Compound, Space group, Case, Functional, Remark, Result, lab value
Mg2Cd2HgSe5, Imm2, -, HSE06, -, computed smallest valence-to-conduction band gap at the same k-point 1.860 eV, -
K₂AlH₅, P4/mmm, -, WC, -, computed smallest valence-to-conduction band gap at the same k-point 2.696 eV, -
YLuPSbO₈, I4̄m2, on the lattice of YLuPAsO8, HSE06, -, computed smallest valence-to-conduction band gap at the same k-point 5.264 eV, -
BaSiN₂, I4̄2d, -, HSE06, -, computed smallest valence-to-conduction band gap at the same k-point 3.624 eV, "BaSiN2 (Cmce): band gap 4.1 eV (powder, diffuse reflectance)"
MgV₂O₆, C2/m, -, AM05, -, computed smallest valence-to-conduction band gap at the same k-point 2.723 eV, -
AlB₃P₂As₂, Cmm2, -, LAK, -, computed smallest valence-to-conduction band gap at the same k-point 1.198 eV, -
EuMnSbF, Pmmn, at 3 GPa, HSE06, -, computed smallest valence-to-conduction band gap at the same k-point 1.123 eV; largest atomic spin magnetic moment 6.694 Bohr magnetons, -
Ca₂ZnO₂ClBr, I4mm, -, HISS, -, computed smallest valence-to-conduction band gap at the same k-point 5.259 eV, -
Hf₃PtSe₈, P3̄m1, +1.6% biaxial strain in the (0001) plane, HSEsol+SOC, -, computed smallest valence-to-conduction band gap at the same k-point 1.494 eV, -
CdCN₂, I4̄2d, +0.75% biaxial strain in the (100) plane, AM05, -, computed smallest valence-to-conduction band gap at the same k-point 2.888 eV, -
SnI2, R-3m, -, DSH, -, computed smallest valence-to-conduction band gap at the same k-point 2.666 eV, "SnI2 (layered 2H-PbI2 type (1T) monolayer, P-3m1): band gap 2.94 eV (monolayer, film, scanning tunnelling spectroscopy)"
CdZn₂S₂Se, I4̄m2, -, DD-r²SCANH, -, computed smallest valence-to-conduction band gap at the same k-point 2.734 eV, -
Rb₂YSbTe₄, P2/m, on the lattice of K2YSbTe4, revPBE0, -, computed smallest valence-to-conduction band gap at the same k-point 2.486 eV, -
BaSnO₃, C2/m, -, HISS, -, computed smallest valence-to-conduction band gap at the same k-point 4.836 eV, "BaSnO3 (cubic perovskite, Pm-3m): smallest direct gap 3.1 eV (single crystal, optical transmission)"
InSi₃C₃N, Pm, -, M08-HX, -, computed smallest valence-to-conduction band gap at the same k-point 5.954 eV, -
CaO₂, Pna2₁, -2% biaxial strain in the (001) plane, HSE06, -, computed smallest valence-to-conduction band gap at the same k-point 5.867 eV, -
HfTiN₂S, I4mm, -1% biaxial strain in the (001) plane, HSE06, -, computed smallest valence-to-conduction band gap at the same k-point 1.753 eV, -
CoBr₃, C2/m, -, GW (G₀W₀@HSE06), -, computed smallest valence-to-conduction band gap at the same k-point 3.690 eV, -
AgHfNbO₅, C2/c, -, HISS, -, computed smallest valence-to-conduction band gap at the same k-point 4.759 eV; harmonic mean of the directional hole effective masses 3.246 m_e, -
Mg₂Zn₃S₃Te₂, R3m, +1% uniaxial strain along [1-100], CAM-B3LYP, "doubtful: the k-mesh, or the interpolation on it, may be too coarse", computed smallest valence-to-conduction band gap at the same k-point 4.873 eV, -
ordered Hg₀.₅Cd₀.₅S, P3m1, -, HSE06, -, computed smallest valence-to-conduction band gap at the same k-point 1.234 eV, -
AgCdInSe3, Cm, -, HSE06, -, computed smallest valence-to-conduction band gap at the same k-point 0.748 eV, -
ordered MgS₀.₅Se₀.₅, R3̄m, -1% biaxial strain in the (0001) plane, evGW0@r²SCAN, -, computed smallest valence-to-conduction band gap at the same k-point 4.485 eV, -
HfSnSSe₃, P3m1, -, TASK, -, computed smallest valence-to-conduction band gap at the same k-point 2.182 eV, -
GaCl, C2/m, -, LDA (VWN), -, computed smallest valence-to-conduction band gap at the same k-point 0.499 eV, -
ordered PbS₀.₅Se₀.₅, I4₁/amd, at 2 GPa, PBEsol, doubtful: the gap is so narrow that the bands may be crossed or inverted, computed smallest valence-to-conduction band gap at the same k-point 0.038 eV, "PbS0.5Se0.5 (alloy, Fm-3m) at ambient pressure: band gap 0.33 eV (300 K)"
Ge₈SSe₃Te₄, R3̄m, -, HSE12s+SOC, -, computed smallest valence-to-conduction band gap at the same k-point 0.320 eV, -
NbSbP2O10, P4mm, -1.6% biaxial strain in the (001) plane, HISS+SOC, -, computed smallest valence-to-conduction band gap at the same k-point 4.873 eV, -
Zr₃SeS₅, R3, +1% biaxial strain in the (0001) plane, HSE06+D3, -, "computed smallest valence-to-conduction band gap at the same k-point 2.168 eV; strain-induced change in total energy 2.102 meV per atom; average in-plane normal stress (+ tensile, − compressive) 1.487 GPa", -
InAl3N4, P3m1, +0.8% biaxial strain in the (0001) plane, GLLB-SC, -, computed smallest valence-to-conduction band gap at the same k-point 2.723 eV, -
RbLiZrF₆, P312, on the lattice of RbLiTiF6, SCAN+rVV10, -, computed smallest valence-to-conduction band gap at the same k-point 7.880 eV, -
HgB₂C₈N₈, P3̄m1, -1.5% biaxial strain in the (0001) plane, PBEsol0, -, computed smallest valence-to-conduction band gap at the same k-point 7.123 eV, -